DFT results

When PbGeHf₂O₆ in P4/mmm, tetragonal is calculated with SevenNet-l3i5 (machine-learned potential), the volume per atom is 14 Å³ per atom.
When chalcopyrite CuAlSe2 in I-42d is calculated with PET-OMAD-S+D3(BJ) (machine-learned potential), the volume per atom is 21 Å³ per atom. When it is measured, the volume is 21.54 Å³/atom (diffraction).
We ran PBEsol on ZnIn2Se4 in Aem2 and found that its volume per atom is 26 Å³ per atom. Measurements on ZnIn2Se4 (I-4) find a volume of 26.60 Å³/atom (diffraction).
We ran PET-MAD-S 1.6 (machine-learned potential) on AlTaO₄ in P2/c, monoclinic and found that its volume per atom is 10 Å³ per atom. In the lab, AlTaO4 (C2/m) shows a volume of 11.73 Å³/atom (diffraction).
When In₃Al₃N₅P in P3m1, trigonal is calculated with PBEsol, the volume per atom is 14 Å³ per atom.
We ran SevenNet-0 (machine-learned potential) on Hf₄TiCN₄ in R3m, rhombohedral (-4.5% isotropic strain within the (101̄0) plane) and found that its volume per atom is 11 Å³ per atom.
We ran rVV10 on ZrPdS₄ in P2/m, monoclinic (-1.2% isotropic strain within the (100) plane) and found that its volume per atom is 21 Å³ per atom.
When CoN₂ in P3̄m1, trigonal is calculated with rev-vdW-DF2, the volume per atom is 8 Å³ per atom.
When PbHgTe2 in R-3m (at 1 GPa) is calculated with LDA, the volume per atom is 29 Å³ per atom.
When MnRuCo₂Ge₂ in P3̄m1, trigonal is calculated with PET-OMat-S (machine-learned potential), the volume per atom is 13 Å³ per atom.
When NaBiS₂ in R3̄m, rhombohedral (at a pressure of 3 GPa) is calculated with PET-OMat-S+D3(BJ) (machine-learned potential), the volume per atom is 22 Å³ per atom.
When CsScPBr in R3m is calculated with PBE, the volume per atom is 30 Å³ per atom.
We ran PBEsol on NiCu₂Al in P2/m, monoclinic and found that its volume per atom is 12 Å³ per atom.
When PdSb in P6₃/mmc, hexagonal (initially wurtzite) is calculated with MACE-MPA-0 (machine-learned potential), the volume per atom is 25 Å³ per atom.
We ran LDA on ZrO2 in Pca21 and found that its volume per atom is 11 Å³ per atom. As measured, it has a volume of 11.28 Å³/atom (diffraction).
When Sr₆Ru₂ZnO₁₂ in C2/m, monoclinic (at a pressure of 3 GPa) is calculated with PBE, the volume per atom is 14 Å³ per atom.
We ran PBE+D3(BJ) on Pt2Te3 in R-3m (+1.2% uniaxial strain along [0001]) and found that its volume per atom is 23 Å³ per atom. Measurements on unstrained Pt2Te3 (R-3m) find a volume of 23.54 Å³/atom (diffraction).
We ran PBEsol on Na₂Pd₃Se₄ in Fddd, orthorhombic and found that its volume per atom is 22 Å³ per atom.
When HgB₂TiO₆ in R3̄, rhombohedral (+0.75% isotropic strain within the (0001) plane) is calculated with PBEsol, the volume per atom is 10 Å³ per atom.
When CSi₅ in P3m1, trigonal is calculated with GFN1-xTB (tight binding), the volume per atom is 18 Å³ per atom.
When ordered Sb₂Te₁.₅Se₁.₅ in Cm, monoclinic is calculated with PET-OMAD-S (machine-learned potential), the volume per atom is 29 Å³ per atom.
When IrCo₂Ni in P3m1, trigonal (uniaxial [11̄00] strain of +1%) is calculated with LAK, the volume per atom is 13 Å³ per atom.
When Ru₂PtNi in P4/mmm, tetragonal (uniaxial [100] strain of +1.2%) is calculated with PBE, the volume per atom is 14 Å³ per atom.
When PNbS₄ in I4̄, tetragonal (-2% isotropic strain within the (001) plane) is calculated with PBEsol, the volume per atom is 24 Å³ per atom.